| Crystal | Symmetry | Case | Theory | Remark | Result | measured |
|---|---|---|---|---|---|---|
| HfZrO₄ (hafnium zirconate) | No. 11 | (0 1 0) surface, 5.4 Å film | PBE0@PBE | - | electron affinity 1.9 eV | - |
| alpha-stannous oxide | No. 129 | - | optB88-vdW | - | volume 19 Å³/atom | volume 17.46 Å³/atom (diffraction) |
| PdSeS (1 0 0) surface | No. 29 | 11.6 Å film | DFT-r2SCAN | - | work function 4.7 eV | - |
| RhGe | Pnma | (100) surface, 11.3 Å film | optB88-vdW | - | work function 4.7 eV | - |
| MoN (molybdenum mononitride) | No. 194 | - | DFT-PBE | - | density of states within about 0.4 eV of the Fermi level 0.394 states/eV per atom | - |
| InLiAsCl (11-20) surface | No. 160 | 6.3 Å film | MACE-MPA-0 (machine-learned potential) | - | surface energy 0.4 J/m2 | - |
| Al₃CuTi | No. 156 | substitutional silver impurity at the copper site, 1 in 6 | PET-MAD-S 1.6 (machine-learned potential) | - | substitution energy 0.7 eV | - |
| Cd₄ZnMgTe₆ | No. 8 | - | PET-OMat-S (machine-learned potential) | - | shear modulus (Hill average) 13.92 GPa; Young's modulus (Hill average) 36.95 GPa; highest zone-centre vibration of the computed cell 241.1 cm⁻¹; energy of mixing from MgCd2Te3 and ZnCd2Te3 in the Imm2 structure 1.039 meV/atom; Poisson's ratio (Hill average) 0.328; longitudinal speed of sound in a polycrystal 3.236 km/s | - |
| PtRhO₄ | No. 65 | substitutional indium impurity at the rhodium site, 1 in 4 | LAK | doubtful: it includes the strain energy of another functional's geometry | substitution energy -1.4 eV | - |
| Si₄C₂SnGe | No. 6 | - | DFT-PBE | - | volume 17 Å³/atom | - |
| Pb₂SSe (11-20) surface | No. 166 | 4.3 Å film | rev-vdW-DF2 | - | electron affinity 3.4 eV | - |
| Ga₅PAs₄ (11-20) surface | No. 160 | 7.9 Å film | DFT (LDA) | - | calculated band gap 0.9 eV | bulk Ga5PAs4 (alloy, F-43m): band gap 1.62 eV (300 K) |